| compound | symmetry | theory | V/N [Å³/atom] | experiment |
|---|---|---|---|---|
| Ca2PdGe | Amm2 | r2SCAN | 25.1 | - |
| monoclinic Ca2Pd6Sb | No. 12 | r2SCAN | 19.1 | - |
| La2Zn2Ge3 | Cmcm | r2SCAN | 21.8 | - |
| orthorhombic O9P2V2Zn | No. 62 | r²SCAN+U | 11.4 | - |
| monoclinic Ca2Ga3Sn | No. 8 | r2SCAN | 22.9 | - |
| tetragonal Pd3Sb4Sr2Zn | No. 115 | r2SCAN | 23.7 | - |
| triclinic Cl10CuW2 | No. 2 | r²SCAN+U+rVV10 | 24.2 | - |
| triclinic CaO8P2Pa | No. 2 | r2SCAN | 11.8 | - |
| trigonal BiGaO6Pt | No. 163 | r2SCAN | 11.5 | - |
| monoclinic Cs2KS4U | No. 10 | r²SCAN+rVV10 | 31.6 | - |
| orthorhombic AsSe | No. 19 | r²SCAN+rVV10 | 27.6 | AsSe (P21/c): volume 26.68 Å³/atom (diffraction) |
| trigonal Co2F6Zn | No. 162 | r²SCAN+U | 11.4 | - |
| NaBiF4 | P4/mmm | r2SCAN | 14.2 | - |
| Sr9CaSi6 | I4/m | r2SCAN | 31.9 | - |
| trigonal Cd2CsKSb2 | No. 164 | r²SCAN+rVV10 | 36.5 | - |
| orthorhombic In4PtYb | No. 63 | r2SCAN | 23.2 | volume 23.04 Å³/atom (diffraction) |